Si5C3Ge2 (I-4m2), In_Si defect (site 3 of 3), 10% In doping by DFT (r2SCAN) → lattice constant c 25.46 Å, mean distance from the doped site to its 2 nearest neighbours 2.237 Å, change in volume per atom 3.028 %
EuSrO2 (P4/mmm) by DFT-PBE (remark: doubtful) → density of states within about 0.2 eV of the Fermi level 0.414 states/eV per atom, spin polarisation near the Fermi level 87.82 %
Ru2GeSi (P21) by PET-OMAD-S (machine-learned potential) → shear modulus (Hill average) 84.59 GPa, Young's modulus (Hill average) 220.2 GPa
MgZn5S6 (Cm), Cu substituting for Zn (site 4 of 5), 1 in 15 by hybrid DFT (HSE06) → calculated widest gap near the Fermi level 2.271 eV, calculated gap between filled and empty levels 0.950 eV, net spin moment of the cell 1 μB, largest spin moment on one atom 0.496 μB
AuScSSe (P3m1) by PBE+D3(BJ) → calculated band gap 0.00 eV
CaMg2Sb2, (0001) film, about 8 Å thick by DFT (r2SCAN) → calculated smallest direct gap 2.212 eV
rock-salt LiCl (Fm-3m), S_Cl defect, 1 of 27 replaced by DFT-PBEsol → substitution energy 3.45 eV
BiSbSe2Te (R3m) by MACE-MPA-0+D3(BJ) (machine-learned potential) → formation energy -0.29 eV/atom
NbCoSn (I-4m2), Fe_Co defect, -1.5% (001) epitaxial strain, dopant fraction 1/8 by SevenNet-l3i5+D3(BJ) (machine-learned potential) → substitution energy 0.51 eV
MgCuO3 (R-3), (0001) surface, 9.1 Å film by DFT (r2SCAN) → largest spin moment on one atom 0.903 μB
PtNiGe2(0 1 0) (P2_1/m), film thickness 3.6 Å by DFT-PBE → work function 4.88 eV
Sn2SiGe3N8 (Pm) by DFT (r2SCAN) (remark: doubtful) → hole mass (harmonic mean over directions) 3.413 m_e
beta-GaAlO3(0 0 1), film thickness 5.5 Å by HSE06@PBE → calculated smallest direct gap 4.114 eV; vs observed: GaAlO3 (alloy, R-3c): band gap = 6.45 eV (film, XPS energy-loss onset)
Sn5GeSi4 (Cm), V_Si^{×} defect (next to 3 Ge and 1 Sn), calculated in a cell of 30 atoms by DFT (r2SCAN) → density of states within about 0.4 eV of the Fermi level 0.216 states/eV per atom
Hf2TiN3(1 0 0) (C2/m), film thickness 6.6 Å by DFT-PBEsol → surface energy 1.79 J/m2
face-centered cubic Au by EAM (force field) → volume 16.9 Å³/atom; vs observed: volume = 16.88 Å³/atom (293 K, diffraction)